- LiNbS3 (11-20) in R-3, d_slab = 6.1 Å: HSE06@PBE ionization energy 6.96 eV
- GaIn5Se2Te4, 2D sheet: LAK (remark: doubtful) ionization energy 5.70 eV
- In2GaAl2As5 in Cm, (010) surface, 6.2 Å film: HSE06@PBE calculated energy gap 0.95 eV
- CdPbSSe in I-4m2: PBEsol ΔEf -0.48 eV/atom
- AgCeSb2 (100) in P4/nmm, d_slab = 4.4 Å: PBEsol magnetic moment 0.22 Bohr magnetons per atom
- TaW (010) in Cmmm, d_slab = 13.9 Å: vdW-DF-cx electronic density of states near the Fermi level (within about 0.2 eV) 0.833 states/eV per atom
- MoSi4Ti in F222: PBE ΔEf -0.51 eV/atom
- Ga2O3, (100) surface slab, thickness ~12 Å, In replacing the outermost Ga atoms: r²SCAN ionization energy 6.85 eV
- AlAs3BIn (100) in Imm2, d_slab = 3.8 Å: revPBE+D3(BJ) electron affinity (EA) 3.83 eV
- dhcp Co (0001) in P6_3/mmc, d_slab = 4.0 Å: PBEsol surface formation energy 2.45 J/m^2; vs measured: Co (phase not stated): mean surface energy = 1.95 J/m² (at melting point)
- CrCuF4 (100) in Cmmm, d_slab = 13.5 Å: PBEsol surface formation energy 1.06 J/m^2
- Pt4AlTlP3I3 in P3m1: PBEsol volume 21.4 Å³/atom
- O12Pb4SnTiZr2 in I4mm: LDA calculated energy gap 2.25 eV
- Ga3As2Sb in P3m1, (11-20) surface, 6.2 Å film: PBEsol surface formation energy 0.63 J/m^2
- In3Te4 in Fd-3m, neutral missing In atom (4-fold site), 28 atoms/cell: PBEsol (remark: doubtful) electronic density of states near the Fermi level (within about 0.4 eV) 0.173 states/eV per atom
- CdSe3Zn2 in P3m1: r²SCAN a 4.097 angstrom, unit-cell edge length c 20.38 angstrom
- MoGe2, (001) film, about 8 Å thick: r²SCAN workfunction 4.52 eV
- ordered Ta0.25Nb0.75N (100) in Imm2, d_slab = 4.4 Å: PBEsol surface formation energy 2.84 J/m^2
- ordered PbS0.5Te0.5 (11-20) in R-3m, d_slab = 6.5 Å: PBEsol mean nearest-neighbour (NN) spacing 2.936 angstrom, film thickness t from the outermost nuclear positions 4.600 angstrom, min. internuclear distance 2.857 angstrom
- GaNW3 in Pm-3m, S atom occupying a N lattice site, 25% S doping: PW91 electronic density of states near the Fermi level (within about 0.4 eV) 0.428 states/eV per atom
- Cu4Pb2Zr3 in P-62m: SevenNet-l3i5 (machine-learned potential) ΔEf -0.06 eV/atom
- Al6CuRh in P4/mmm, Sn atom occupying an Al lattice site (next to 9 Al and 4 Rh), 1-in-24 replacement: PBE (remark: doubtful) electronic density of states near the Fermi level (within about 0.4 eV) 0.414 states/eV per atom
- Cd2Mg2S3Se in Pmm2: PBEsol calculated largest gap near EF 1.677 eV, calculated E_gap (HOMO-LUMO) 1.677 eV
- Au, (111) surface slab, thickness ~7 Å, Fe replacing the outermost Au atoms: MS2 magnetic moment 2.19 Bohr magnetons per atom
- Br5Cl4Cs3Mg3 in P-1: PBEsol+D3(BJ) volume 27.8 Å³/atom
- Ba2InBi in Amm2, (010) surface, 5.3 Å film: PBE mean nearest-neighbour (NN) spacing 3.296 angstrom, film thickness t from the outermost nuclear positions 3.307 angstrom, min. internuclear distance 3.100 angstrom
- zinc-blende BP (110), d_slab = 7.9 Å: SCAN calculated smallest direct gap 1.374 eV; vs measured: BP (F-43m): smallest direct gap = 4.25 eV (film, photo- and electroreflectance)
- C5Si3Ti2 in P3m1, vanadium atom occupying a Ti lattice site (site 1 of 2), 1-in-6 replacement: PET-OMat-S (machine-learned potential) ΔE_sub 0.39 eV
- Fe, (110) surface slab, thickness ~14 Å, Ru replacing the outermost Fe atoms: PBEsol magnetic moment 1.62 Bohr magnetons per atom
- SnSi11 in R3, neutral H interstitial, 24-atom cell: LDA calculated E_gap (HOMO-LUMO) 0.000 eV
- LuO4Ta in I4_1/amd: PBEsol volume 14.0 Å³/atom; vs measured: LuO4Ta (P2/c): volume = 11.92 Å³/atom (diffraction)
- monoclinic O2Zr (010) in P2_1/c, d_slab = 5.2 Å: LDA calculated energy gap 2.26 eV; vs measured: bulk O2Zr (P21/c): band gap = 5.5 eV